According to HSE06, Ga3Al2P4N (space group R3m) has a calculated electronic band gap of 0.33 eV. According to r2SCAN, H-phase AlTi₂N has a calculated electronic band gap of 0.00 eV. As measured, it has a band gap of 0 eV (MAX phase, a metal, no gap). According to DD-r²SCANH, SrAl2O4 (space group Ama2) has a calculated electronic band gap of 7.56 eV. Experimentally, SrAl2O4 (P21) has an optical gap of 6.5 eV (onset of fundamental absorption in VUV spectra). At the HSE06 level, Zn₅S₄Te (space group R3m) shows a calculated electronic band gap of 1.15 eV. According to PBEsol0, SnIrScMg (space group F-43m) has a calculated electronic band gap of 1.70 eV. At the r2SCAN level, TaNaF₆ (space group P4₂/mcm) shows a calculated electronic band gap of 6.85 eV. According to HSE06, NbLa₂AsO₈ (space group I-4m2) (under biaxial strain of +2% in the (100) plane, other dimensions fixed) has a calculated electronic band gap of 5.88 eV. At the DD-RSH-CAM level, GaSCl (space group P2₁/m) shows a calculated electronic band gap of 5.33 eV. According to mBEEF, In2Al2P3Sb (space group R3m) has a calculated electronic band gap of 0.99 eV. At the HSE06 level, Na2CdZn3AlGaTe8 (space group P1) shows a calculated electronic band gap of 2.16 eV. At the HSE06 level, Zn₂MgSb₂ (space group C2/m) shows a calculated electronic band gap of 0.00 eV. According to r²SCAN+SOC, WTi₃N₂ (space group Imma) has a calculated electronic band gap of 0.00 eV. At the r²SCAN+D3(BJ)-ATM level, MgSrBaB₂S₆ (space group Cm) ((100) in-plane biaxial strain of +1%) shows a calculated electronic band gap of 2.06 eV. At the HISS level, CdZnMg₂Se₄ (space group Cm) ((010) in-plane biaxial strain of +1%) shows a calculated electronic band gap of 2.90 eV. According to HSE06, InSc₃N₄ (space group Pmmm) ((010) in-plane biaxial strain of +2.4%) has a calculated electronic band gap of 1.75 eV. According to HSE06, InCu₇ (space group Fm-3m) has a calculated electronic band gap of 0.00 eV.